Calculated properties

Co2Si (Fm-3m) was studied in optB86b-vdW, where its volume equals 12 Å³ per atom. As measured, Co2Si (Pnma) has a volume of 10.89 Å³/atom (diffraction).

Within SevenNet-0 (machine-learned potential), CsKSbF6 (P3m1, trigonal) is found to have a volume of 19 Å³ per atom.

Within PET-OMat-S (machine-learned potential), Hg2Zn6S5Se3 (P3m1, trigonal) is found to have a volume of 23 Å³ per atom.

CdZn3S3Te (P3m1, trigonal) (at 1 GPa) was studied in DFT (PBEsol), where its volume equals 22 Å³ per atom.

SrRuCuSi2 (I-4m2, tetragonal) was studied in MS2, where its volume equals 17 Å³ per atom.

lead zirconate titanate 50/50 (Cm, monoclinic) (-3% biaxial strain in the (010) plane) was studied in DFT (r2SCAN), where its volume equals 13 Å³ per atom.

Sr2TiSnO6 (I4/m, tetragonal) was studied in PET-OMat-S (machine-learned potential), where its volume equals 13 Å³ per atom.

Within AM05, HgInSbS (Cm) is found to have a volume of 31 Å³ per atom.

WMo2Mn (Imm2, orthorhombic) was studied in MACE-MPA-0 (machine-learned potential), where its volume equals 15 Å³ per atom.

YAlN2 (I-42d, tetragonal) was studied in DFT (r2SCAN), where its volume equals 13 Å³ per atom.

Within r2SCAN+rVV10, HfTaNb2C2 (P3m1) is found to have a volume of 15 Å³ per atom.

Within r2SCAN+D3(BJ)-ATM, yttrium orthoniobate (F-43m, cubic) is found to have a volume of 32 Å³ per atom. As measured, YNbO4 (C2/c) has a volume of 12.22 Å³/atom (diffraction).

Li2TeBr6 (P-31m, trigonal) was studied in HSE06+D3, where its volume equals 28 Å³ per atom.

Within EAM (force field), tetrataenite (NiFe) is found to have a volume of 10 Å³ per atom. Experimentally, it has a volume of 11.49 Å³/atom (diffraction).

Within DFT (PBEsol), Sr3MgIn2 (P4/mmm) is found to have a volume of 33 Å³ per atom.

TiSnS2Se2 (Pm, monoclinic) (at 6 GPa) was studied in r2SCAN+D3(BJ), where its volume equals 20 Å³ per atom.

rocksalt titanium(IV) carbide (Fm-3m, cubic) (-1% uniaxial strain along [111]) was studied in PET-MAD-S 1.6 (machine-learned potential), where its volume equals 10 Å³ per atom. When unstrained TiC (Fm-3m) is measured, the volume is 10.13 Å³/atom (diffraction).

Within BEEF-vdW, Al2BiAsTe4 (P2/m, monoclinic) is found to have a volume of 28 Å³ per atom.

caesium bromide (P63/mmc, hexagonal) was studied in DFT (PBEsol), where its volume equals 47 Å³ per atom.

NbRuIrCo (Pmmm) was studied in hybrid DFT (HSE06), where its volume equals 14 Å³ per atom.

InBiO2 (P63/mmc) was studied in hybrid DFT (HSE06), where its volume equals 17 Å³ per atom.

MgCd3Hg2S6 (P3m1, trigonal) was studied in r2SCAN+D3(BJ)-ATM+SOC, where its volume equals 25 Å³ per atom.

MgZr3Pt2AgAl2 (Amm2) was studied in PET-OMat-S (machine-learned potential), where its volume equals 19 Å³ per atom.

ZrV2N (P4/nmm, tetragonal) was studied in DFT (PBEsol), where its volume equals 13 Å³ per atom.